monoclinic KGaSe2 (C2/c) / r²SCAN+rVV10 / formation energy -1.1 eV per atom
orthorhombic Sb3AsS6 (Pmc21), 2D slab, 1 layer / HSE06+D3(BJ) (remark: doubtful: it includes the strain energy of another functional's geometry) / formation energy -0.1 eV per atom
tetragonal CoMg2In2 (P4/mmm) / r²SCAN / formation energy 0.2 eV per atom
triclinic scandium thiophosphate (P-1) / PET-OMAD-S+D3(BJ) (machine-learned potential) / formation energy -1.1 eV per atom
tetragonal Co4Pt5Zn (P4/mmm) / r²SCAN-L / formation energy -0.2 eV per atom
tetragonal FeIr3Rh12 (P4/mmm) / HSE06 / formation energy -0.1 eV per atom
Li4SO3H4 (Pm) / AM05 / formation energy -1.3 eV per atom
rhombohedral Co3GaIn3 (R-3m) / GGA-PBEsol / formation energy 0.0 eV per atom
monoclinic Co2Ni4CuPt3 (C2) / GGA-PBEsol / formation energy -0.1 eV per atom
β-ditantalum nitride / PET-OMAD-S (machine-learned potential) / formation energy -1.1 eV per atom; vs measured: formation enthalpy -270.7 kJ/mol (298.15 K, combustion bomb calorimetry)
trigonal Pb2GeBr6 (P-31m), 2D slab, 1 layer / SG4 (remark: doubtful: it includes the strain energy of another functional's geometry) / formation energy -0.8 eV per atom
tetragonal BaNi2SnSb (P4/nmm) / PET-OMat-S (machine-learned potential) / formation energy -0.5 eV per atom
rhombohedral Nb2VB6 (R-3m) / r²SCAN / formation energy -0.7 eV per atom
TiBrCl (Cm) / SCAN (remark: doubtful: it includes the strain energy of another functional's geometry) / formation energy -1.6 eV per atom
monoclinic ZnCdW2Se8 (P2) / revTPSS (remark: doubtful: it includes the strain energy of another functional's geometry) / formation energy -0.1 eV per atom
triclinic K2SeSO8 (P1) / r²SCAN / formation energy -1.3 eV per atom